Calculated properties

Compound	Symmetry	System	experiment	Functional	Atomic volume [Å³/atom]
LaAsO4	I41/amd	-	-	r2SCAN meta-GGA	15.0
ordered In₀.₇₅Al₀.₂₅N	Cm, monoclinic	-	-	PET-OMat-S (machine-learned potential)	15.3
K₂CdGeCl₆	R3, rhombohedral	-	-	DFT (PBEsol)	26.8
AlCu	P2₁/m, monoclinic	-	AlCu (C2/m): volume = 14.03 Å³/atom (diffraction)	PET-OMAD-S (machine-learned potential)	13.3
V₂Al₃	C2/m, monoclinic	+2% uniaxial strain along [001]	-	HSE06 hybrid DFT	14.4
Ge₈Si₇C	R3m, rhombohedral	-	-	PET-OMAD-S (machine-learned potential)	20.1
BiInSe₂	R3̄m, rhombohedral	-	-	r2SCAN meta-GGA	28.7
Ti₄NbCo₅	P4/mmm, tetragonal	at 4.5 GPa	-	SevenNet-0 (machine-learned potential)	13.1
RbClF	I4/mmm, tetragonal	-	-	HSE06 hybrid DFT	25.7
AlB₄N₄P	R3m, rhombohedral	-	-	HSE06 hybrid DFT	7.8
LaRhAs	I41md	-1.5% biaxial strain in the (001) plane	unstrained LaRhAs (I41md): volume = 21.84 Å³/atom (diffraction)	DFT (PBEsol)	21.1
Ti4Cr	I4/m	+3% biaxial strain in the (001) plane	-	BLYP	17.2
HfAuCu₄	F4̄3m, cubic	-	-	MACE-MPA-0 (machine-learned potential)	13.9
Ca₄La₄IrRu	I4/mmm, tetragonal	+0.5% biaxial strain in the (001) plane	-	DFT (PBEsol)	35.1
CdPbO₃	R3̄, rhombohedral	-	-	r2SCAN meta-GGA	14.0
TaAg₂Ga₃	P4mm, tetragonal	-	-	SOGGA11	18.1